{"formula": "IrCo", "sg": "Pmmn", "xc": "DFT-r2SCAN", "atomic volume [A^3/atom]": 12.7}
{"formula": "NiTa3B3", "sg": "Cmcm", "xc": "DFT-r2SCAN", "atomic volume [A^3/atom]": 11.1}
{"formula": "RbKPtS2", "sg": "Imm2", "xc": "r²SCAN+rVV10", "atomic volume [A^3/atom]": 24.8}
{"formula": "PdZr3O", "sg": "Cmcm", "xc": "DFT-r2SCAN", "atomic volume [A^3/atom]": 17.0}
{"formula": "FeZn", "sg": "P4/mmm", "xc": "DFT-r2SCAN", "atomic volume [A^3/atom]": 12.5}
{"formula": "Sr3OTe2", "sg": "C2/c", "xc": "r²SCAN+rVV10", "atomic volume [A^3/atom]": 31.5}
{"formula": "Pd5GeSb", "sg": "P4/mmm", "xc": "DFT-r2SCAN", "atomic volume [A^3/atom]": 16.2}
{"formula": "LiRbI2Br6", "sg": "P1", "xc": "r²SCAN+rVV10", "atomic volume [A^3/atom]": 35.2}
{"formula": "Au2ScRbSb2", "sg": "P-3m1", "xc": "r²SCAN+rVV10", "atomic volume [A^3/atom]": 27.3}
{"formula": "Mg4VPt15", "sg": "P4/mmm", "xc": "DFT-r2SCAN", "atomic volume [A^3/atom]": 15.0}
{"formula": "NiFeSrAs2", "sg": "I-4m2", "xc": "DFT-r2SCAN", "atomic volume [A^3/atom]": 19.0}
{"formula": "L21 InTiCu2", "xc": "DFT-r2SCAN", "atomic volume [A^3/atom]": 14.9, "experiment": "volume 15.05 Å³/atom (diffraction)"}
{"formula": "Zn3Ni2Zr2", "sg": "C2/m", "xc": "DFT-r2SCAN", "atomic volume [A^3/atom]": 15.2}
{"formula": "Cu2Ba2Te2S", "sg": "C2/m", "xc": "r²SCAN+rVV10", "atomic volume [A^3/atom]": 27.2}
{"formula": "RuTiSb", "sg": "Pnma", "xc": "DFT-r2SCAN", "atomic volume [A^3/atom]": 17.7}
{"formula": "InNiY", "sg": "P-62m", "xc": "DFT-r2SCAN", "atomic volume [A^3/atom]": 20.0}